Simulation summary

Crystal & Symmetry & Case & Method & Remark & Result & measured \\
\hline
RbNa2As & Fm-3m & - & revPBE0 & - & calculated direct band gap 1.703 eV & - \\
rutile MoO2 & P42/mnm & +3.6% shear strain between [110] and [001] & SevenNet-l3i5 (machine-learned potential) & without LO-TO splitting & top zone-centre optical mode 823 1/cm & MoO2 (monoclinic, P21/c): highest zone-centre phonon = 740 cm⁻¹ (film, Raman spectroscopy) \\
Cd$_{5}$HgTe$_{6}$ & P3m1 & - & PET-MAD-S 1.6 (machine-learned potential) & - & frequency of the lowest Γ-point optical mode (negative values denote imaginary frequencies) 17.07 1/cm; lattice thermal conductivity at 300 K, averaged over x, y and z 2.203 W/m-K; lattice thermal conductivity κ$_{⊥}$ (normal to c) at 300 K 2.207 W/m-K; c-axis κ$_{lat}$ at 300 K 2.195 W/m-K; average lattice thermal conductivity of the isotopically pure crystal at 300 K 2.226 W/m-K & - \\
ordered InGaGeTe$_{0.5}$Se$_{2.5}$ & Amm2 & - & WC & doubtful: it includes the strain energy of another functional's geometry & E$_{f}$ -0.35 eV atom⁻¹ & - \\
V$_{2}$AsC MAX phase & - & - & r²SCAN & - & D(E) averaged from about 0.2 eV below to about 0.2 eV above E$_{F}$ 0.549 states/eV per atom & - \\
LaSc3S4 & Pm-3m & +1.5% biaxial strain in the (001) plane & HSE06 & - & frequency of the lowest Γ-point optical mode (negative values denote imaginary frequencies) 88.97 1/cm & - \\
ordered Ti$_{0.5}$Zr$_{0.5}$O$_{2}$ & Pmc2$_{1}$ & - & PBEsol & - & polycrystalline shear modulus in the Voigt-Reuss-Hill approximation 22.07 GPa; E$_{VRH}$ 54.40 GPa; Poisson's ratio from the Hill-averaged bulk and shear moduli 0.233; longitudinal sound velocity v$_{l}$ (polycrystalline) 4.559 km/s; isotropic aggregate V$_{S}$ 2.692 km/s & Ti0.5Zr0.5O2 (alloy, Pbcn): Young's modulus = 161 GPa (impulse excitation on ceramics of several porosities) \\
Ruddlesden-Popper Sr$_{2}$TiO$_{4}$ & I4/mmm & (110)-plane biaxial strain: +0.5% & PET-OMAD-S (machine-learned potential) & without LO-TO splitting & top zone-centre optical mode 536 1/cm & unstrained Sr2TiO4 (I4/mmm): highest zone-centre phonon = 578 cm⁻¹ (powder, Raman) \\